Compound	Space group	System	Functional	Remark	Result	experiment
PtCoGeSi	Pm	-1.5% biaxial strain in the (100) plane	GGA-PBEsol	-	distance from silicon to the furthest atom in its first coordination sphere 2.750 Å; strain along the (100) plane normal 1.493 %	-
hexagonal ScB5N6	#187	-	GGA-PBE	-	electronic DOS in a window of about ±0.4 eV centered on the Fermi energy 0.114 states/eV per atom	-
trigonal Cu4InGa3O8	#164	-	optB88-vdW	doubtful: it includes the strain energy of another functional's geometry	formation enthalpy -1.4 eV/atom	-
beta-iron monoboride	-	in the ferromagnetic phase	GGA-PBE	-	electronic DOS in a window of about ±0.2 eV centered on the Fermi energy 0.783 states/eV per atom; spin polarization near E_F -74.18 %; largest on-site spin moment 1.204 μB	FeB (Pnma): ordered moment = 1.1 μB (for Fe, 4 K, magnetisation)
TiNbGe4	F222	-	GGA-PBE	-	mean atomic volume 16 A^3/atom	-
orthorhombic Ru2CoAg	#47	-	GGA-PBE	-	electronic DOS in a window of about ±0.2 eV centered on the Fermi energy 1.418 states/eV per atom; spin polarization near E_F -11.42 %; largest on-site spin moment 0.886 μB; Drude ħω_p (rms average over x, y and z) 5.196 eV; direction-averaged ρλ 6.950 10⁻¹⁶ Ω m²	-
sellaite (magnesium difluoride)	-	-1.5% uniaxial deformation along [100]	WC	without LO-TO splitting	ω_max(Γ) 506 cm-1	unstrained MgF2 (rutile, P42/mnm): highest zone-centre phonon = 511.2 cm⁻¹ (single crystal, 300 K, Raman spectroscopy)
trigonal GeSi2	#164	+2.4% strain along [1-100], no Poisson relaxation	rSCAN	doubtful: the k-points may have missed a band edge, or a crossing of bands	calculated energy band gap 0.7 eV	-
AlTaO4	P-4m2	-	PET-OMat-S (machine-learned potential)	-	mean atomic volume 10 A^3/atom	AlTaO4 (C2/m): volume = 11.73 Å³/atom (diffraction)
orthorhombic Hg2TeS	#69	at 4 GPa	GGA-PBEsol	-	mean atomic volume 23 A^3/atom	-
monoclinic In6Se7	#11	(001) biaxial strain, ε = +2.4%	PET-OMAD-S (machine-learned potential)	-	energy difference ΔE with respect to the unstrained lattice 5.767 meV atom⁻¹; average in-plane stress (σ_xx + σ_yy)/2 (tensile > 0) 1.448 GPa	-
Nb6V4Pt5	P42/mnm	-	GGA-PBE	-	formation enthalpy -0.4 eV/atom	-
rhombohedral InAlS3	#155	-	GGA-PBEsol	-	directional harmonic mean hole mass ⟨1/m_h*⟩⁻¹ 0.646 m0	-
orthorhombic Ni2InSb	#31	-3% uniaxial deformation along [001]	r²SCAN	-	electronic DOS in a window of about ±0.2 eV centered on the Fermi energy 0.423 states/eV per atom	-
beta-trigermanium tetranitride	#176	starting from the P63 structure	GGA-PBEsol	-	mean atomic volume 13 A^3/atom	-
rhombohedral indium trifluoride (InF3)	#167	-	HSE	-	calculated energy band gap 6.4 eV	band gap = 8.2 eV